Compound	Symmetry	System	Method	Remark	Result	measured
lithium iodide	Fm-3m	-	vdW-DF3-opt2	without LO-TO splitting	maximum zone-center phonon frequency (no LO-TO splitting) 151 cm⁻¹	LiI (Fm-3m): highest zone-centre phonon 144 cm⁻¹ (film, far-infrared transmission)
B-niobia	-	niobium-site silicon (Si_Nb), at the defect's most favorable μ limit	r²SCAN with HSE06 band edges	-	energy of defect formation with the Fermi level at the gap centre 2.51 eV	-
La2MnNi3P4	P-4m2	-	r²SCAN with spin–orbit coupling	-	orbital magnetic moment of manganese with spins along c 0.006 μB; Mn orbital moment for magnetization along the a axis 0.017 μB	-
LaCrAl5	P4/mmm	-	r²SCAN with spin–orbit coupling	-	orbital magnetic moment of chromium with spins along c -0.012 μB; Cr orbital moment for magnetization along the a axis -0.006 μB	-
Cs8Au3Br4	C2/m	-	r²SCAN+rVV10	-	V/N 50 Å³/atom	-
P6/mmm ThIr5(10-10) on I41md NbP(001)	-	-	r²SCAN+rVV10	the work of separation and contact potential missed their lab checks	work of interfacial separation 3.35 J/m²; contact potential difference Φ(ThIr5) − Φ(NbP) 0.96 eV	-
TiSn3O8	Immm	titanium-site aluminum (Al_Ti), at the defect's most favorable μ limit	r²SCAN with HSE06 band edges	further charges may be stable	energy of defect formation with the Fermi level at the gap centre 0.72 eV	-
Ba3SrO4	Cmmm	La on Ba's site, site 4f at 0.25 0.25 0.5, in the growth that favours it most	r²SCAN with HSE06 band edges	further charges may be stable	defect formation energy at the valence band maximum (q = +1) -3.40 eV; defect formation energy at the valence band maximum (q = 0) -0.01 eV	-
FeNi9Ge2	P4/mmm	-	r²SCAN with spin–orbit coupling	-	orbital magnetic moment of iron with spins along c 0.050 μB; Fe orbital moment for magnetization along the a axis 0.048 μB	-
C14H17N3O4	P-1	-	r²SCAN+rVV10 shifted to the HSE06 gap	-	Abbe number V_d 8.0	-
Sc10Ga3As3	P-62m	-	r²SCAN	-	Curie–Weiss temperature 33 K	-
SrSnP	P4/nmm	conduction electrons	r²SCAN with spin–orbit coupling	The undoped crystal's own electrons and holes change the coefficient by 10 μV/K or more up to 10²¹ per cm³ at 300 K, up to 10²¹ at 600 K and up to 10²¹ at 900 K, and the second set's often at heavier doping and lower temperature too. Those values hang on the overlap, and on giving electrons and holes the same relaxation time. r2SCAN can close a real gap. HSE06 gives these bands no gap	S (600 K, doping 1e+20 cm⁻³) -5 μV K⁻¹; S (600 K, doping 1e+21 cm⁻³) -4 μV K⁻¹	-